BeCa2O7Si2 [P-421m] by r²SCAN+rVV10 → theoretical minimum direct band gap 6.03 eV
ZrMnSi2 (zirconium manganese silicide) [Immm], (1 1 0) face by r²SCAN → E_surf 1.87 J m⁻²
rock-salt GdO by HSE06 → theoretical band-gap energy 0.00 eV
intermetallic Ti2Sn [P63/mmc] by GGA-PBEsol → bulk elastic modulus 125 GPa
Y7ScO12 [C2/c] by r²SCAN+rVV10 → elongation of the Wulff shape 1.01, flatness of the crystal's equilibrium form 1.01, proportion of the equilibrium particle surface occupied by the dominant facet type 50 %, ⟨γ⟩_Wulff 1.22 J m⁻², E_form (5 nm NP) -3.753 eV per atom, sphericity of the Wulff shape 0.849
gamma-N3Nb4 [I4/mmm] by LDA → bulk elastic modulus 320 GPa
Cu2GeS4Sr [P3221] by r²SCAN → total (electronic + ionic) dielectric constant 10.9
intermetallic PrPdZn (10-10) surface [P-62m] by r²SCAN → E_surf 1.14 J m⁻²
Hg2Ir2O7 (mercury iridium oxide) [Fd-3m] by r²SCAN (remark: the magnetic order is undecided) → largest site-resolved magnetic moment 0.23 Bohr magnetons, saturation magnetization 0.10 T, magnitude of the spin polarisation of the Fermi-level density of states 3 %, min(E_non-FM) − E_FM 6 meV per magnetic atom
O7Ru2Y2 pyrochlore by r²SCAN+U (remark: the magnetic order is undecided) → largest site-resolved magnetic moment 1.28 Bohr magnetons, saturation magnetization 0.00 T; vs experiment: ordered moment 1.36 μB (for Ru, roughly, by neutron scattering)
NaO8S2Y (1 0 -1) surface [C2/m], atoms: as cut by r²SCAN+rVV10 → ionization potential (semilocal DFT) 7.95 eV, electron affinity (semilocal DFT) 2.19 eV
BaAuAs (barium gold arsenide) [P63/mmc], (10-12) face by r²SCAN → E_surf 0.60 J m⁻²
Sr5Ge3 (strontium germanide) [I4/mcm], (1 1 2) face by RPBE → RPBE ΔE_ads(*H) -0.56 eV
BaRuB (barium ruthenium boride) [P4/nmm] by r²SCAN (remark: the magnetic order is undecided) → largest site-resolved magnetic moment 0.10 Bohr magnetons, saturation magnetization 0.11 T
AgGe2As3 [Cc] by a learned potential, on slabs that it relaxed and DFT didn't → weighted surface energy ⟨γ⟩ from the Wulff construction (slabs optimised with an ML potential, not with DFT) 0.662 J m⁻², area fraction of the dominant facet family in the Wulff shape (MLIP-relaxed slabs, no DFT relaxation) 26 %, Wulff shape flatness (MLIP-relaxed slabs, no DFT relaxation) 1.14, elongation of the equilibrium crystal shape from slabs relaxed with a machine-learned potential rather than DFT 1.01, ECS sphericity from MLFF-relaxed slabs without DFT relaxation 0.95
ThGeO4 [I41/a] by r²SCAN → theoretical minimum direct band gap 4.88 eV